MnBaSb2 in I4/mmm, no. 139 by r2SCAN+rVV10 (remark: not the ground state) → electronic density of states near the Fermi level (within about 0.2 eV) 0.496 states/eV per atom, spin polarization P close to the Fermi level -40.98 %, maximum local spin moment 4.228 Bohr magnetons; vs expt.: ordered moment = 3.95 μB (for Mn, at 4 K, by neutron diffraction, on a single crystal)